We ran r2SCAN+U on HfV3O9 (Cc, monoclinic) and found that its V/N is 13.7 Å³ per atom.
In experiments on RhSn2 (I4/mcm), the volume is 19.25 Å³/atom (diffraction). When RhSn2 (I4/mcm, tetragonal) (treated as non-magnetic) is calculated with r2SCAN, the V/N is 19.7 Å³ per atom.